Calculated properties

| formula | space group | functional | volume per atom [Å³/atom] | lab value |
|---|---|---|---|---|
| Si2O3ClF | Pc, no. 7 | r2SCAN+rVV10 | 17 | - |
| KMnCl3 | Pnma, no. 62 | DFT (r2SCAN) | 24 | - |
| CsCu3Te2 | P-3m1, no. 164 | DFT (r2SCAN) | 34 | - |
| Sr2CaI6 | P4_2/mnm, no. 136 | r2SCAN+rVV10 | 46 | - |
| Ni4BeAs | P2_1/m, no. 11 | DFT-PBE | 11 | - |
| GeTe | Pnma, no. 62 | r2SCAN+D4 | 29 | GeTe (Fm-3m): volume 27.16 Å³/atom (diffraction) |
| Cs3NiO2(CO3) | P-1 | r2SCAN+U | 23 | - |
| K2SnP2 | Ibam, no. 72 | DFT-PBE | 32 | - |